DFT results

[r2SCAN] IrLi (space group #187): minimum over directions of the r2SCAN phonon-limited resistivity ρ at room temperature = 6.66 uOhm cm, r2SCAN electrical resistivity anisotropy ratio (max/min) = 286.08, electron-phonon resistivity at 77 K in the Ziman approximation = 1.76 uOhm cm, r2SCAN phonon-limited TCR at room temperature = 0.35 % per K, r2SCAN Drude scattering time τ at room temperature = 9.4 fs, r2SCAN plasma frequency = 7.23 eV
[r2SCAN] ZnAgLuS3 (space group #160): total magnetic moment per atom = 0.00 Bohr magnetons per atom
[r2SCAN+rVV10] MgBr2 (space group I-42d): total magnetic moment per atom = 0.00 Bohr magnetons per atom
[r2SCAN+rVV10] LiCuZrS3 (space group Cmcm): E_f = -1.37 eV atom⁻¹
[r2SCAN] MgF2 (space group P42/nmc): total magnetic moment per atom = 0.00 Bohr magnetons per atom
[r2SCAN+rVV10] SrAlSiH (space group P3m1): D_calc = 3.15 g/cm3, decomposition energy (negative if stable) = -57 meV per atom, cohesive energy E_c = 3.75 eV atom⁻¹
[r2SCAN] LiRh2Sn (space group Fm-3m): volume per atom = 14.5 Å^3/atom
[HSE06, on the structure from r2SCAN+rVV10] CdHgSiTe4 (space group #82): ion-clamped dielectric constant from the HSE06 hybrid functional = 8.09
[HSE06] PON (space group #145): E_f = -1.19 eV atom⁻¹ [expt.: PON (alloy, I-42d): formation enthalpy = -371.7 kJ/mol (298 K, high-temperature solution calorimetry in sodium molybdate melt)]
[r2SCAN] ReAgCa2O6 (space group #14): total magnetic moment per atom = 0.00 Bohr magnetons per atom
[LDA] PtCu3Ga8 (space group P4/mmm): E_f = -0.20 eV atom⁻¹
[r2SCAN] PdK6Te2 (space group #189): clamped-ion dielectric permittivity ε(∞) = 4.60
[r2SCAN] SnPbNi4Sc2 (space group #123): total magnetic moment per atom = 0.00 Bohr magnetons per atom
[HSE06] SnNH3Br2 (space group #8): computed band gap = 3.44 eV
[r2SCAN+rVV10] AlAgSe2 (space group #115): total magnetic moment per atom = 0.00 Bohr magnetons per atom
[r2SCAN] Pd3CdPb2 (space group P6/mmm): E_f = -0.28 eV atom⁻¹
[PBEsol] CaY2Co2 (space group R-3m): min ω_opt(Γ) = 55 1/cm, frequency of the highest optical mode at q = 0 neglecting LO–TO splitting = 266 1/cm, frequency ω for in-phase motion of calcium and its periodic copies = 80 1/cm
[r2SCAN] Sn2RhSr (space group #63): E_f = -0.69 eV atom⁻¹
[r2SCAN with independent particles and G0W0's gap, where absorption reaches 1 per μm] PdNa16O7 (space group #225), gap: G0W0, wavelength: 589, thickness: 500 (remark: by direct transitions alone, 0.10 eV above the indirect gap): photon energy at which the absorption coefficient reaches 1 μm⁻¹ = 2.94 eV
[r2SCAN] BeVO2(PO4) (space group P1): D_calc = 2.75 g/cm3, decomposition energy (negative if stable) = 5 meV per atom, cohesive energy E_c = 5.78 eV atom⁻¹
[HSE06] Li2SnO2 (space group C2/c): computed band gap = 1.89 eV
[PBE] SrCaPd (space group Pnma): bulk modulus (K) = 33 GPa, G = 13 GPa, Young's modulus = 35 GPa
[r2SCAN] TlSr2FeO5 (space group P4/mmm): D_calc = 6.88 g/cm3, decomposition energy (negative if stable) = 47 meV per atom, cohesive energy E_c = 4.82 eV atom⁻¹
[r2SCAN] BiTiSbO6 (space group P-31c): total magnetic moment per atom = 0.00 Bohr magnetons per atom
[r2SCAN+D4] TaHgO3 (space group #162): E_f = -2.25 eV atom⁻¹
[HSE06] CaO (space group #194): computed band gap = 5.12 eV [expt.: CaO (Fm-3m): band gap = 6.9 eV (direct, from optical data)]
[r2SCAN] RuMoGe (space group #62): volume per atom = 14.8 Å^3/atom
[r2SCAN+rVV10] Rb3NO2I2 (space group #5): dn_avg/dP = 30.48 10⁻³ per GPa, maximum M_2 (longitudinal acoustic mode) = 29.64 10⁻¹⁵ s³/kg, largest Brillouin scattering figure of merit n⁷p²/ρv = 232.5 10⁻⁹ m² s/kg
[r2SCAN] double perovskite MgPb2TeO6 (space group #148): m*_DOS,e = 0.63 m0, electron effective mass in the lightest direction = 0.55 m0, effective electron mass m_n* in the direction of largest mass = 0.69 m0, CB to CB+1 separation ΔE at the CBM k-point = 3.93 eV, hole density-of-states effective mass = 4.64 m0, hole effective mass in the lightest direction = 0.96 m0
[Boltzmann equation in r2SCAN+rVV10] Cs2GeSbAs (space group #2), temperature: 300: isotropically averaged lattice contribution to the thermal conductivity at room temperature (vdW-corrected r2SCAN) = 0.66 W/(m K)
[r2SCAN with spin-orbit coupling] Bi2Au3Na2Rb (space group #166): E_inv (r2SCAN, negative for inverted bands) = -0.32 eV
[r2SCAN] KAsO2 (space group #57): D_calc = 3.37 g/cm3, decomposition energy (negative if stable) = -50 meV per atom, cohesive energy E_c = 4.02 eV atom⁻¹